DFT results

crystal  symmetry  system  functional  remark  result  experiment
CaGaSnH  P3m1, No. 156  -  MACE-MPA-0 (machine-learned potential)  -  formation energy -0.4 eV/atom  -
wurtzite indium monoarsenide  -  (112̄0) in-plane biaxial strain of -1.2%  DFT-LDA  without LO-TO splitting  highest-frequency Γ mode without LO–TO splitting 220 cm⁻¹  InAs (P63mc): highest zone-centre phonon 217.2 cm⁻¹ (nanostructure, 78 K, Raman scattering)
Ca₂ZrTiO₆  I4/m, No. 87  -  BLYP  doubtful  average electron effective mass 1.01 m_0  -
NaLuS2  R-3m  +3% uniaxial strain along [1-100]  r2SCAN meta-GGA  -  a-axis lattice constant 3.971 Å; length of lattice vector c 19.62 Å; mass density 4.957 g/cm^3; mean nearest-neighbour distance 2.743 Å; shortest Na–X distance (X in the first shell) 2.887 Å; longest Na bond length in the first coordination shell 2.930 Å  unstrained NaLuS2 (R-3m): a = 3.887, c = 19.706 Å (293 K, diffraction)
TiSi₂C₂Sn  P3m1, No. 156  -  rSCAN  -  magnetization M 0.1 μB per atom  -
LaCaBi  I4/mmm  -  AM05  doubtful: it includes the strain energy of another functional's geometry  formation energy -0.7 eV/atom  -
ordered PbS₀.₅Se₀.₅  P4/mmm, No. 123  -  PET-OMAD-S (machine-learned potential)  -  G_Hill 23.63 GPa; VRH Young's modulus 61.26 GPa; elastic constant C11 81.34 GPa; elastic constant C12 58.72 GPa; elastic constant C13 10.22 GPa; elastic constant C33 129.8 GPa  -
KBa₄P₃O  I4/mcm, No. 140  -  SevenNet-0 (machine-learned potential)  -  volume 30 Å³/atom  -
CuSnF₆  P1̄, No. 2  -  HSEsol  -  largest on-site spin moment 0.845 μB  -
ecandrewsite (zinc metatitanate)  -  uniaxial [112̄0] strain of +2.4%  vdW-DF  -  computed bandgap energy 3.0 eV  unstrained ZnTiO3 (R-3): band gap 3.1 eV
InP  P-6m2  -  GFN1-xTB (tight binding)  -  volume 21 Å³/atom  InP (F-43m): volume 25.27 Å³/atom (diffraction)
BaSrHf₂O₆  P4/mmm, No. 123  -  HSE06@PBE  -  computed bandgap energy 5.5 eV  -
K  R-3m  -  DFT (PBE)  -  computed bandgap energy 0.0 eV  K (phase not stated): band gap 0 eV (a metal, no gap)
TiSiC₂  P3m1, No. 156  -3% [0001] uniaxial strain, lateral dimensions fixed  HSE06 hybrid DFT  -  computed lowest direct bandgap 2.273 eV  -
PbGe₂WO₈  Cmm2, No. 35  -  TPSS  doubtful: it includes the strain energy of another functional's geometry  formation energy -1.5 eV/atom  -
rutile magnesium difluoride  -  (001) in-plane biaxial strain of -3.6%  r2SCAN+D3(BJ)  -  volume 10 Å³/atom  unstrained MgF2 (P42/mnm): volume 10.73 Å³/atom (diffraction)
Sc₂ZrAs₂S₂  Pmmm, No. 47  (010) in-plane biaxial strain of -3%  DFT (PBEsol)  -  a-axis lattice constant 5.010 Å; unit cell dimension b 5.313 Å; length of lattice vector c 5.142 Å; mass density 4.793 g/cm^3; mean nearest-neighbour distance 2.514 Å; shortest As–X distance (X in the first shell) 2.505 Å  -
ordered Mg₀.₄Hg₀.₆Te  Imm2, No. 44  shear strain of +1.5% between the [100] and [010] directions  DFT-LDA  -  direction-averaged hole mass mh (harmonic mean) 0.086 m_0  -
GeSi₂O₆  C222, No. 21  -  r2SCAN meta-GGA  -  formation energy -2.6 eV/atom  -
B3 zinc monoxide  -  -  PBE+D3(BJ)  -  Poisson's ratio νH in the Hill approximation 0.371; polycrystalline longitudinal sound velocity 5.776 km s⁻¹; vt (polycrystal) 2.617 km s⁻¹; θD from elastic constants 383.3 K  ZnO (wurtzite, P63mc): Poisson's ratio 0.353 (single crystal, average computed from measured stiffnesses), Debye temperature 416 K (calorimetric, low-temperature limit); ZnO (zincite, P63mc): longitudinal speed of sound 6.4 km/s, transverse speed of sound 2.803 km/s (polycrystal, 298 K, 99% dense, ultrasonic interferometry)
Cu₂BiCl  R3m, No. 160  -  MACE-MPA-0 (machine-learned potential)  -  formation energy -0.1 eV/atom  -
Cu3Au-type MnNi₃  -  (111) in-plane biaxial strain of -0.5%  MEAM (force field)  -  strain energy 0.589 meV per atom; average of the two in-plane principal stresses (tension taken as positive) -1.692 GPa  -
YGaN₂  P3m1, No. 156  keeping the InGaN₂ lattice  PBE+D2  -  computed bandgap energy 1.2 eV  -
Bi₂FeScO₆  P4/mmm, No. 123  -  HSE06 hybrid DFT  -  computed bandgap energy 0.0 eV  -
Pb₆SiO₈  P6₃mc, No. 186  -  DFT (PBE)  doubtful: it includes the strain energy of another functional's geometry  formation energy -1.4 eV/atom  -
SnMo₂Te₆  P3̄m1, No. 164  -  DFT (PBE)  doubtful: the average over energy may be far from the value at the Fermi level itself, and can even change the other way  DOS within ~0.2 eV of EF 0.597 states/eV per atom  -
1T-titanium(IV) selenide  -  (0001) in-plane biaxial strain of -3.6%  PBE+D3(BJ)  -  a-axis lattice constant 3.357 Å; length of lattice vector c 5.995 Å; mass density 5.843 g/cm^3; mean nearest-neighbour distance 2.519 Å; shortest Ti–X distance (X in the first shell) 2.519 Å; longest Ti bond length in the first coordination shell 2.519 Å  unstrained TiSe2 (hexagonal, P-3m1): a = 3.53 Å, density 5.26 g/cm³
WMo2GeSi5  Cm  -1.2% uniaxial strain along [010]  DFT (PBEsol)  -  computed bandgap energy 0.0 eV  -
ordered MoSe₀.₅S₁.₅  P3m1, No. 156  biaxially strained by +1.6% in the (0001) plane, cell otherwise fixed  HSE06@PBE  -  computed lowest direct bandgap 1.540 eV  -
barium ferroniobate  P4/mmm, No. 123  (001) in-plane biaxial strain of +3%  DFT (PBEsol)  not the ground state  a-axis lattice constant 4.111 Å; length of lattice vector c 8.002 Å; mass density 6.378 g/cm^3; mean nearest-neighbour distance 2.160 Å; shortest Fe–X distance (X in the first shell) 2.055 Å; longest Fe bond length in the first coordination shell 2.067 Å  -
Co2PtSi6  P-3m1  -  MACE-MPA-0 (machine-learned potential)  -  bulk modulus K 173 GPa  -
copper dibromide  C2/m, No. 12  (001) in-plane biaxial strain of +1.6%  r2SCAN+D3(BJ)  -  volume 25 Å³/atom  unstrained CuBr2 (C2/m): volume 25.58 Å³/atom (293 K, diffraction)